| compound | space group | system | method | remark | result | experiment |
|---|---|---|---|---|---|---|
| Ca$_3$Sc$_4$O$_9$ | R3 | - | DFT (PBEsol) | - | crystal density 3.601 g/cm³; nearest-neighbor distance averaged over all atoms 2.101 Å; unit cell dimension a 5.506 Å; c 23.40 Å; mean first-shell distance at the Ca site 2.378 Å | - |
| IrO2 | P42/mnm | +2.25% shear strain between [110] and [001] | DFT (PBEsol) | - | average DOS within approximately ±0.2 eV of the Fermi level 0.478 states/eV per atom; strain energy 1.858 meV per atom; shear stress 2.491 GPa | - |
| Sc3In3WO12 | R3 | - | hybrid DFT (HSE06) | - | calculated electronic band gap 4.5 eV | - |
| ordered In$_{1.5}$Al$_{0.5}$PBi | P1 | - | SevenNet-0 (machine-learned potential) | without LO-TO splitting | maximum zone-center phonon frequency (no LO-TO splitting) 387 cm-1 | - |
| C$_6$H$_{12}$CuN$_2$O$_8$ | P$\bar{1}$ | - | HSE06+D3(BJ) | - | average volume per atom 9 Å3/atom | volume = 9.14 Å³/atom (100 K, diffraction) |
| Ag2Co5Cu | Cmmm | - | DFT (LDA) | - | net spin moment 1.0 Bohr magnetons per atom | - |
| In3AuAl3Ge2 | P-62m | +2.4% biaxial strain in the (10-10) plane | hybrid DFT (HSE06) | - | calculated electronic band gap 0.0 eV | - |
| Ti$_6$IrNi | Pm$\bar{3}$ | - | DFT (PBEsol) | - | formation enthalpy -0.4 eV atom⁻¹ | - |
| RbZn$_2$Br$_5$ | C2 | - | DFT (PBEsol) | doubtful | hole effective mass (harmonic mean over directions) 1.259 m0 | - |
| SrCaIrPtSn4 | Amm2 | +1% biaxial strain in the (001) plane, other dimensions held | BEEF-vdW | - | average DOS within approximately ±0.2 eV of the Fermi level 0.413 states/eV per atom | - |
| MnP-type zirconium monotelluride | - | at 1 GPa | MS-PBEl | - | average DOS within approximately ±0.2 eV of the Fermi level 0.396 states/eV per atom | - |
| D019 Fe$_3$Ga | - | spins up-up-down | DFT (PBEsol) | doubtful | average DOS within approximately ±0.2 eV of the Fermi level 1.385 states/eV per atom; largest on-site spin moment 2.083 Bohr magnetons | Fe3Ga (Fm-3m): ordered moment = 2.5 μB (for Fe) |